Simulation summary

Crystal; Symmetry; Case; experiment; Functional; Remark; Result
Sr2NH (strontium nitride hydride); P-3m1; in the Ba2NH lattice; -; DFT-r2SCAN; doubtful; lowest optical phonon at the zone centre (negative if imaginary) -104.2 cm⁻¹
HfRuRhIn; F-43m; -; -; HISS; -; volume 16.3 Å³ per atom
ordered Zr0.75Ti1.25N; Imm2; -; -; PET-OMat-S (machine-learned potential); -; volume 13.9 Å³ per atom
Ag3Ga; Pm-3m; (111)-plane biaxial strain: +1.6%, cell clamped out of plane; -; DFT-HSE06; -; calculated band gap 0.00 eV
ordered Mg0.375Cd0.625S0.625Te0.375; P3m1; -; -; PET-OMat-S (machine-learned potential); -; "lowest optical phonon at the zone centre (negative if imaginary) 13.87 cm⁻¹; mean lattice thermal conductivity at 300 K 2.365 W/(m K); lattice thermal conductivity across the c axis at 300 K 3.023 W/(m K); lattice thermal conductivity along the c axis at 300 K 1.048 W/(m K); mean lattice thermal conductivity at 300 K with a single isotope of each element 2.411 W/(m K)"
Ti4C; Pm-3m; -; -; DFT-HSE06; -; volume 14.9 Å³ per atom
PbCdSe2; R3m; -; -; rev-vdW-DF2; -; hole mass (harmonic mean over directions) 0.656 m_e
NaBeAs; P4/nmm; -; -; PET-OMat-S+D3(BJ) (machine-learned potential); -; "lowest optical phonon at the zone centre (negative if imaginary) 104.3 cm⁻¹; mean lattice thermal conductivity at 300 K 9.844 W/(m K); lattice thermal conductivity across the c axis at 300 K 12.53 W/(m K); lattice thermal conductivity along the c axis at 300 K 4.469 W/(m K); mean lattice thermal conductivity at 300 K with a single isotope of each element 9.844 W/(m K)"
ordered Mg0.75Zn0.25O; P-6m2; (0001)-plane biaxial strain: +1.5%, cell clamped out of plane; -; DFT-r2SCAN; -; "mean distance to the nearest neighbour 2.037 Å; shortest distance from Mg to its first shell of neighbours 2.037 Å; longest distance from Mg to its first shell of neighbours 2.110 Å"
RbLiS; P-6m2; -; -; DFT-PBEsol; without LO-TO splitting; highest zone-center phonon 386 cm⁻¹
ScCoNi2B2; Cccm; -; -; vdW-DF-cx; doubtful: the cell and its end members may not have kept one structure; energy of mixing from ScCo3B2 and ScNi3B2 in the P6/mmm structure -18.47 meV/atom
AgAlO2 (silver aluminate); Pna21; -; -; SOGGA; doubtful; "mean electronic relative permittivity 4.500; long-wavelength refractive index (mean over directions) 2.121"
NaBaScWO6; F-43m; -; -; DFT-HSE06; -; calculated smallest direct gap 3.775 eV
KInO2; P63/mmc; +1% biaxial strain in the (11-20) plane; -; r²SCAN+D4; -; static dielectric constant 9.7
zincite (zinc oxide); -; -; volume = 11.90 Å³/atom (298 K, diffraction); PET-MAD-S 1.6 (machine-learned potential); -; volume 11.8 Å³ per atom
LiYS2; I41/amd; -; -; DFT-PBEsol; -; formation energy -1.91 eV per atom
SiAs (silicon arsenide); I4mm; -; -; DFT-r2SCAN; -; "lowest optical phonon at the zone centre (negative if imaginary) 224.0 cm⁻¹; resistivity from phonons at 300 K (in the basal plane) 4.201 μΩ cm; resistivity from phonons at 300 K (along c) 30.17 μΩ cm; electron-phonon coupling constant λ 0.325; electrons' mean free path at 300 K 20.29 nm"
ordered HgSe0.5Te0.5; P3m1; -; -; TPSSh; -; calculated band gap 0.00 eV
ZnIn2Se4 (zinc indium selenide); R3m; -; -; vdW-DF-cx; -; "elastic constant C44 7.45 GPa; Poisson's ratio (Hill average) 0.382"
ordered In0.4Ga0.4Al0.2P; Imm2; -; -; DFT-HSE06; doubtful: it includes the strain energy of another functional's geometry; energy of mixing from Ga4AlP5 and In4AlP5 in the Imm2 structure 9.947 meV/atom
VPdNi2Ge2; P4mm; -; -; r²SCAN+SOC; -; volume 13.3 Å³ per atom
Sr2PtCu3; R-3m; -; -; DFT-PBEsol; without LO-TO splitting; highest zone-center phonon 177 cm⁻¹
Al4N3P; Cm; -; -; DFT (LDA); -; "longitudinal speed of sound in a polycrystal 9.365 km/s; transverse speed of sound in a polycrystal 5.150 km/s; elastic Debye temperature 739.0 K"
CsNbI6; R-3m; -; -; DFT-PBEsol; -; electron effective mass 0.37 electron masses